Formula; Symmetry; System; Theory; Remark; Result; experiment
TaNiTe₂; Pmna, No. 53; -; r2SCAN+rVV10; -; density of states within about 0.4 eV of the Fermi level 0.435 states/eV per atom; -
Hf2TiMoN2; Amm2; -; HSE03; -; density of states within about 0.4 eV of the Fermi level 0.393 states/eV per atom; -
alpha-TeO2; P41212; (101) surface, 4.1 Å film; DFT-PBEsol; -; surface energy 0.27 J/m²; -
CeNiGa; P6̄2m, No. 189; -; DFT-PBEsol; -; density of states within about 0.4 eV of the Fermi level 1.980 states/eV per atom; -
BaPdO₃; P6₃mc, No. 186; (112̄0) surface plane, film thickness 8.5 Å; DFT-PBEsol; -; electron affinity 3.97 eV; -
WRh₄Pt₄; I4/mmm, No. 139; (001) surface plane, film thickness 5.8 Å; DFT-PBEsol; -; work function 5.26 eV; -
Ti₂TaMo₆; C2/m, No. 12; (001) surface plane, film thickness 8.2 Å; HISS; doubtful: it includes the strain energy of another functional's geometry; surface energy 3.19 J/m²; -
orthorhombic GdTiO₃; -; (100) surface plane, film thickness 11.2 Å; DFT-PBEsol; doubtful; "density of states within about 0.2 eV of the Fermi level 0.451 states/eV per atom; spin polarisation near the Fermi level -83.72 %; largest spin moment on one atom 6.731 μB"; -
GdScO₃; P2₁/m, No. 11; -; DFT-HSE06; -; theoretical band gap 5.32 eV; -
Nb₄Ru; C2/m, No. 12; -; HISS; -; theoretical band gap 0.00 eV; -
Pt2BiTe3; P-3m1; -; DFT-HSE06; -; density of states within about 0.4 eV of the Fermi level 0.339 states/eV per atom; -
MoVSe2Te2; P3m1; Ta substituting for V, 1 in 4; PBEsol+DMFT; -; "largest lasting moment of a d shell in the paramagnet 0.892 μB; largest instantaneous moment of a d shell 2.024 μB"; -
Ti3W3Al2; R32; -; BEEF-vdW; doubtful: it includes the strain energy of another functional's geometry; energy of formation -0.14 eV per atom; -
ScAuGa; P6̄2m, No. 189; -; DFT-PBEsol; -; "elastic constant C33 143.2 GPa; elastic constant C44 76.89 GPa; Poisson's ratio (Hill average) 0.275"; -
BaAgSi; Immm; (100) surface, 4.5 Å film; r2SCAN+SOC; doubtful: it includes the strain energy of another functional's geometry; surface energy 0.72 J/m²; -
wolframite-type NiMoO₄; -; Au_Mo defect, 1 of 4 replaced; HISS; "not the ground state; doubtful"; theoretical widest gap near the Fermi level 1.827 eV; undoped NiMoO4 (P2/c): band gap 1.7 eV (polycrystal, 295 K, optical reflectance edge)